Computed values

When Pb3HgS3Se [#47] is calculated with r2SCAN meta-GGA, the atomic volume is 26.0 Å3/atom.
We ran r2SCAN meta-GGA on HfScNO2 [#24] (under biaxial strain of -1% in the (001) plane) and found that its electron effective mass is 0.62 m0.
We ran HSE06 hybrid DFT on URb2Br6 [#225] (under biaxial strain of +4.5% in the (001) plane) and found that its magnetic moment per atom is 0.22 Bohr magnetons per atom.
We ran r2SCAN meta-GGA on Cu3Ni2Co2 [#44] (uniaxial strain ε = -1.5% along [001]) and found that its magnetic moment per atom is 0.71 Bohr magnetons per atom.
When Ag2MoTe4 [I-42m] is calculated with rVV10+U, the atomic volume is 31.8 Å3/atom.
When In2Cu2O2SSe [#99] (with the lattice vectors of Cu2Bi2O2SSe) is calculated with DFT-LDA, the DOS within ~0.2 eV of EF is 0.317 states/eV per atom.
We ran r2SCAN meta-GGA on Zr3NbN [Pm-3m] and found that its theoretical band gap is 0.00 eV.
We ran BLYP on Hf3CoNi2Si3 [P3m1] (remark: doubtful: the average over energy may be far from the value at the Fermi level itself, and can even change the other way) and found that its DOS within ~0.2 eV of EF is 0.549 states/eV per atom.
When B4PBiSb2 [#25] is calculated with RPA@r²SCAN, the formation energy from the elements is 0.29 eV per atom.
Measurements on unstrained LaNiO2 (infinite-layer tetragonal, P4/mmm) find a = 3.958, c = 3.363 Å (300 K, powder XRD). We ran r2SCAN meta-GGA on LaNiO2 [P4/mmm] (+2.4% uniaxial strain along [001]) and found that its lattice parameter a is 3.928 Å, its unit-cell parameter c is 3.456 Å, its mass density is 7.149 g/cm³, its mean distance to the closest neighbouring atom is 2.127 Å, its shortest bond length from O to its first coordination sphere is 1.964 Å and its longest O–neighbour distance in the first coordination sphere is 1.964 Å.
When Zr2Ti2O [#123] (under biaxial strain of +1.6% in the (110) plane) is calculated with OFR2, the reflectivity at 589 nm is 60.13 %, the real part of the complex refractive index at 589 nm is 3.116, the extinction coefficient k at 589 nm is 3.784, the real part of the complex refractive index at 193 nm is 1.025 and the extinction coefficient k at 193 nm is 1.866.
We ran DFT (PBEsol) on ordered Ga0.375Al0.625As [#8] (uniaxial strain ε = +2.25% along [001]) and found that its E(ε) − E(0) is 3.782 meV atom⁻¹ and its uniaxial normal stress (compression negative) is 2.398 GPa.
We ran OFR2 on Al2CuPtTi2 [#187] and found that its DOS within ~0.2 eV of EF is 0.844 states/eV per atom.
We ran DFT (PBEsol) on ZrSeTe [#24] (under uniaxial strain of +1% in the [010] direction, other dimensions fixed) and found that its optical transition energy (median) is 3.223 eV, its E(ε) − E(0) is 0.239 meV atom⁻¹ and its uniaxial normal stress (compression negative) is 0.255 GPa.
We ran DFT (PBEsol) on Al4N2AsSb [#115] (with the lattice vectors of Ga4N2AsSb) and found that its extinction coefficient k at 589 nm is 0.880, its real part of the complex refractive index at 193 nm is 1.721 and its extinction coefficient k at 193 nm is 2.141.
We ran HSE06 hybrid DFT on ZnSrF4 [#63] and found that its theoretical band gap is 6.48 eV.